compound, space group, system, experiment, theory, computed band gap [eV]
Sb4S3, "R-3m, No. 166", -1% biaxial strain in the (0001) plane, -, HSEsol, 0.00
β-PbO, "Pbcm, No. 57", -0.8% uniaxial strain along [001], unstrained PbO (Pbcm): band gap 2.7 eV (at an unstated temperature), MGGAC, 2.65